At the DFT (PBE) level, In2AlP2As [#156] shows a calculated band gap of 0.46 eV.

According to mBJ, a chromium-for-vanadium substitution in KVH3 [#221] (1 in 8) has a calculated widest gap near the Fermi level of 1.105 eV and a calculated gap between filled and empty levels of 0.000 eV.

According to DFT (r2SCAN), a neutral oxygen vacancy (4-fold site) in fergusonite yttrium niobate (24-atom cell, from the pure elements) has a defect formation energy of 6.17 eV.

At the DFT (LDA) level, Te substituting for As (next to 1 Be and 3 Ge) in BeGeAs2 [R3m] (1 in 14) shows a lattice constant a of 3.817 Å, a lattice constant c of 18.65 Å, a mean distance from the doped site to its 4 nearest neighbours of 2.610 Å and a change in volume per atom of 2.283 %.

According to DFT (LDA), the (100) surface of Ti2SiGe [#12] (4.4 Å film) has a density of states within about 0.2 eV of the Fermi level of 0.541 states/eV per atom.

At the DFT (PBE) level, MgRuSn4 [#140] shows a lattice constant a of 6.848 Å and a lattice constant c of 11.38 Å. Experiment gives it a = 6.747, c = 11.181 Å (diffraction).

At the PBE+D3(BJ) level, a two-dimensional crystal of 3R-gallium selenide (3 layers) (remark: doubtful) shows an electron affinity of 4.01 eV. Measurements on GaSe (phase not stated) find an electron affinity of 3.35 eV.

At the hybrid DFT (HSE06) level, the (11-20) surface of Cd2SeTe [#156] (6.8 Å film) shows a calculated band gap of 2.43 eV.

At the DFT (PBE) level, the (11-20) surface of InGaAlSb3 [#156] (6.7 Å film) shows an electron affinity of 4.51 eV.

According to hybrid DFT (HSE06), zinc silicon nitride (ZnSiN2) [#160] has a calculated widest gap near the Fermi level of 1.841 eV and a calculated gap between filled and empty levels of 1.841 eV.

At the PBE0@PBE level, the (0001) surface of alpha-quartz GeO2 [P3221] (9.5 Å film) shows an electron affinity of 4.62 eV.

At the DFT (PBEsol) level, TaWCo6 [#123] shows a density of states within about 0.4 eV of the Fermi level of 0.902 states/eV per atom.

According to DFT (PBEsol), WMoN2 [#194] (remark: doubtful: the average over energy may be far from the value at the Fermi level itself, and can even change the other way) has a density of states within about 0.4 eV of the Fermi level of 0.385 states/eV per atom.

According to rev-vdW-DF2, Sn2SH2 [#12] has a lattice constant a of 9.087 Å, a lattice constant b of 7.503 Å and a lattice constant c of 5.548 Å.

At the SCAN level, a two-dimensional crystal of indium monotelluride (InTe) [#160] (1 layer) shows an electron affinity of 3.85 eV.

At the HSEsol level, the (111) surface of cuprite (cuprous oxide) (12.2 Å film) shows a calculated band gap of 1.85 eV. Experimentally, bulk Cu2O (cuprite, Pn-3m) has a band gap of 2.17 eV.